Calculated properties

Calculations on an ultrathin sheet of GeS with optB88-vdW (remark: doubtful: it relaxed to a cell whose proportions differ from the given one's by over 8%) yield an E_vac − E_VBM of 5.25 eV.
Calculations on Mo5S4Se6 (No. 164) with DFT-LDA yield a theoretical bandgap of 0.00 eV.
Calculations on hexagonal close-packed Ta with GGA-PBEsol yield a cell volume per atom of 18.2 A^3/atom. Experiment gives Ta (P-421m) a volume of 18.34 Å³/atom (diffraction).
Calculations on NbCd3 (No. 221) with MACE-MPA-0 (machine-learned potential) yield a cell volume per atom of 19.5 A^3/atom. In the lab, it shows a volume of 18.72 Å³/atom (diffraction).